Computed values

| Crystal | Symmetry | System | Theory | Remark | Volume per atom [Å³ per atom] | measured |
|---|---|---|---|---|---|---|
| tetragonal YbMn2Pb2 | No. 139 | - | MACE-MPA-0 (machine-learned potential) | not the ground state | 24 | - |
| trigonal PtCu5Al4 | No. 156 | - | HISS | - | 14 | - |
| rhombohedral AgF2H | No. 166 | at 8 GPa | DFT-PBEsol | - | 10 | - |
| monoclinic Cu2MnSiSSe3 | No. 8 | - | DFT-r2SCAN | - | 21 | - |
| cubic Ni6BBi2 | No. 225 | - | PET-OMat-S (machine-learned potential) | - | 13 | - |
| Zn4SeTe2S | Cm | +1.6% uniaxial strain along [001] | DFT-r2SCAN | - | 25 | - |
| tetragonal V7Ru | No. 139 | -3% uniaxial strain along [001] | DFT-HSE06 | - | 13 | - |
| trigonal Cs2LiCrH6 | No. 164 | no spin | DFT-r2SCAN | - | 17 | - |
| AlVNb2O8 | Cm | spins ferromagnetic | DFT-PBEsol | - | 12 | - |
| cubic VRuCoGa | No. 216 | - | N12 | - | 12 | - |
| monoclinic In2AsP | No. 8 | - | DFT-PBEsol | - | 27 | - |
| D03 Fe3Si | - | +1.2% uniaxial strain along [001] | DFT-HSE06 | doubtful | 12 | unstrained Fe3Si (Fm-3m): volume = 11.24 Å³/atom (diffraction) |